Calculated properties

| compound | symmetry | experiment | theory | a-axis lattice constant [Å] | lattice parameter b [Å] | cell parameter along the c axis [Å] |
|---|---|---|---|---|---|---|
| Na2ZnSn2S6 | Fdd2 | a = 12.951, b = 23.58, c = 7.285 Å (293 K, diffraction, on the paper's own axes) | r2SCAN+D4 | 13.004 | 23.618 | 7.281 |